DFT results

compound & symmetry & system & method & remark & result & observed \\
\hline
monoclinic MgPb$_2$S$_2$Se & C2/m, No. 12 & neutral lead vacancy (VPb), 30-atom cell, from the pure elements & PBE & - & defect formation energy 1.92 eV & - \\
MgSnP2 & I-42d & neutral Sn vacancy, 32-atom cell & r2SCAN & - & mean outward relaxation of the nearest neighbours around the defect -0.034 Å; maximum change in position of a host atom 0.074 Å & - \\
tetragonal ordered Ba$_{0.2}$Ca$_{0.8}$ & I4/m, No. 87 & - & PBEsol & - & highest Gamma-point phonon wavenumber of the calculated cell 149.2 cm^-1 & - \\
InBNAs & R3m & (11-20) surface, 5.2 Å film & PBE & - & work function Φ 4.67 eV & - \\
double perovskite Ba$_2$ScTaO$_6$ & Fm-3m, No. 225 & - & PBEsol & - & a-axis length 8.219 Å; crystallographic density D$_x$ 7.137 g/cm³; average nearest-neighbor distance 2.191 Å; average distance from Ba to its 12 nearest neighbors 2.906 Å & a = 8.226 Å (powder, synchrotron X-ray diffraction) \\
orthorhombic CoB & Pnma, No. 62 & - & PBEsol & - & a-axis length 5.095 Å; b-axis length 3.054 Å; lattice constant c 3.891 Å; crystallographic density D$_x$ 7.651 g/cm³; average nearest-neighbor distance 1.956 Å; shortest interatomic contact 1.845 Å & a = 5.243, b = 3.037, c = 3.948 Å (diffraction, on the paper's own axes), density = 7.25 g/cm³ (291 K) \\
AgCu2Sn & P-6m2 & (11-20) surface, 4.1 Å film & r2SCAN & doubtful & work function Φ 4.31 eV & - \\
orthorhombic MgHfB$_4$ & Pmmm, No. 47 & silver dopant on a magnesium site (AgMg), 1 in 4 & PBE & doubtful: it includes the strain energy of another functional's geometry & energy of substitution 2.19 eV & - \\